In experiments on CaWO4 (I41/a), the volume is 13.03 Å³/atom (diffraction). Within hybrid DFT (HSE06), tetragonal calcium tungstate (space group I4_1/amd) is found to have a volume of 15 Å³ per atom.